Simulation summary

Compound  Space group  System  measured  Theory  Result
BiO6Sr2Ta  R-3  +3% biaxial strain in the (0001) plane  -  PBEsol  lattice strain perpendicular to the (0001) planes -2.235 %
Al2AsP  P-4m2  -  -  LDA  Debye temperature from elastic wave velocities 448.3 K
cubic AlLaO3  -  +1.5% shear strain between [110] and [001]  unstrained AlLaO3 (R-3c): band gap = 5.6 eV (single crystal, optical measurement)  optB88-vdW  computed band gap 3.33 eV
CN2Nb2Ti  P-3m1  -  -  PBEsol  bulk resistivity × MFP, c direction 6.619 10⁻¹⁶ Ω m²
Cd3S3Se2Zn2  Cm  +2.25% uniaxial strain along [001]  -  optB88-vdW  conduction-band effective mass 0.10 m₀
GeNi2Si  Pmc21  +1% biaxial strain in the (010) plane, other dimensions held  -  PBEsol  density of states N(E) averaged over approximately E_F ± 0.2 eV 0.277 states/eV per atom; E_strained − E_unstrained 3.286 meV atom⁻¹; half-trace of the in-plane stress tensor (compression negative) 4.107 GPa
MgZnTe2  P3m1  +3% biaxial strain in the (11-20) plane  -  LAK  E_strained − E_unstrained 14.06 meV atom⁻¹; half-trace of the in-plane stress tensor (compression negative) 2.220 GPa
AlAsGa3P2Sb  Amm2  -  -  HSE06@PBE  computed band gap 1.14 eV
CdPbTe2  R-3m  -  -  PET-OMAD-S (machine-learned potential)  C44 24.58 GPa; Poisson's ratio (Voigt–Reuss–Hill average) 0.299; v_L (polycrystal) 3.010 km s⁻¹; polycrystalline shear wave velocity 1.611 km s⁻¹; Debye temperature from elastic wave velocities 172.5 K
CNVW  Pm  on the lattice of WNbCN  -  r2SCAN  computed band gap 0.00 eV
MnNiTe2  P-3m1  -  -  LDA  density of states N(E) averaged over approximately E_F ± 0.2 eV 0.699 states/eV per atom; mean magnitude of the group velocity on the Fermi surface 3.609 10⁵ m/s; spin polarization near the Fermi level -10.87 %; maximum local spin moment 3.158 Bohr magnetons
O4SiTi  Ima2  at 3 GPa  -  PBE  average volume per atom 17.4 Å³/atom